DFT results

crystal & case & theory & atomic volume [Å3/atom] & experiment \\
\hline
α-GeS & - & LDA & 18.9 & volume 20.54 Å³/atom (diffraction) \\
cubic Na$_3$SbSe$_4$ & +1% (001) biaxial strain & GGA-PBEsol & 25.7 & unstrained Na3SbSe4 (I-43m): volume 26.38 Å³/atom (diffraction) \\